First-principles data

| compound | space group | case | theory | computed smallest direct gap [eV] | expt. |
|---|---|---|---|---|---|
| orthorhombic platinum(IV) fluoride | No. 43 | - | rSCAN | 1.637 | - |
| tetragonal hafnium(IV) oxide (100) | No. 137 | 3.6 Å film | HSE06@PBE | 5.694 | bulk HfO2 (monoclinic, P21/c): smallest direct gap = 5.61 eV (powder, 300 K, diffuse reflectance) |
| AlGaO3 | R3c | - | DFT (LDA) | 4.270 | AlGaO3 (alloy, R-3c): band gap = 6.45 eV (film, XPS energy-loss onset) |
| tetragonal strontium hydride bromide | No. 129 | - | HSE06@PBE | 4.905 | - |
| tetragonal lanthanum oxide chloride (100) | No. 129 | 10.3 Å film | DFT-PBE | 4.171 | - |
| R-diniobium pentoxide (100) | - | 6.4 Å film | DFT-PBEsol | 2.921 | bulk Nb2O5 (orthorhombic, Pbam): band gap = 3.5 eV |
| orthorhombic ordered InTe0.5S0.5 (100) | No. 31 | 8.4 Å film | PBE0@PBE | 2.365 | - |
| rhombohedral ZrSiC2 | No. 160 | - | DFT-HSE06 | 1.743 | - |
| stishovite (SiO2) | P42/mnm | (100) surface, 10.5 Å film | HSE06@PBE | 6.680 | bulk SiO2 (P42/mnm): optical gap = 8.75 eV (single crystal, 290 K, optical absorption threshold) |
| ScGe2SbSe5 | P3m1 | - | DFT-HSE06 | 0.991 | - |
| TlI | - | (110) film, about 15 Å thick | DFT-r2SCAN | 2.041 | - |
| tetragonal zirconium(IV) silicate (110) | No. 141 | 4.7 Å film | HSE06@PBE | 5.941 | - |
| chalcopyrite silver selenogallate | - | - | TPSS | 0.523 | band gap = 1.76 eV (single crystal, 295 K, optical absorption edge) |
| α-tin(II) oxide | No. 129 | 2D form, 4 layers | DFT (LDA) | 1.739 | bulk SnO (P4/nmm): smallest direct gap = 2.27 eV |
| monoclinic ordered GeS0.5Te0.5 (010) | No. 8 | 8.1 Å film | HSE06@PBE | 1.611 | - |
| α-cristobalite germanium(IV) oxide (100) | - | 5.0 Å film | HSE06@PBE | 5.504 | bulk GeO2 (rutile, P42/mnm): band gap = 4.68 eV (10 K, optical absorption) |
| GaSe | P-6m2 | sheet, 2 layers | HSE06@PBE | 2.280 | bulk GaSe (ε, P-6m2): smallest direct gap = 2.03 eV (single crystal, 300 K, from excitonic lineshape fit to absorption edge, E perpendicular to c, optical absorption) |
| tetragonal strontium acetylide (110) | - | 11.6 Å film | DFT-PBEsol | 1.948 | - |
| WS2 | P63/mmc | sheet, 2 layers | GLLB-SC | 2.405 | bulk WS2 (P63/mmc): smallest direct gap = 2.0 eV (300 K, A exciton transition energy, exciton binding not added) |
| vacancy-ordered double perovskite cesium hexachlorotellurate(IV) | - | (111) surface, 18.1 Å film | DFT-r2SCAN | 3.014 | - |
| β-gallium sesquioxide (100) | - | 6.1 Å film | RPBE | 2.122 | bulk Ga2O3 (β, monoclinic, C2/m): smallest direct gap = 4.76 eV |
| bct C | I4/mmm | (101) surface, 8.6 Å film, hydrogen-capped | DFT (LDA) | 3.160 | bulk C (diamond, Fd-3m): smallest direct gap = 7.3 eV (298 K) |
| monoclinic ordered Hf0.5Zr0.5O2 (001) | No. 4 | 15.6 Å film | WC | 3.407 | - |
| monoclinic Ge3SSeTe (010) | No. 8 | 10.0 Å film | HSEsol | 1.099 | - |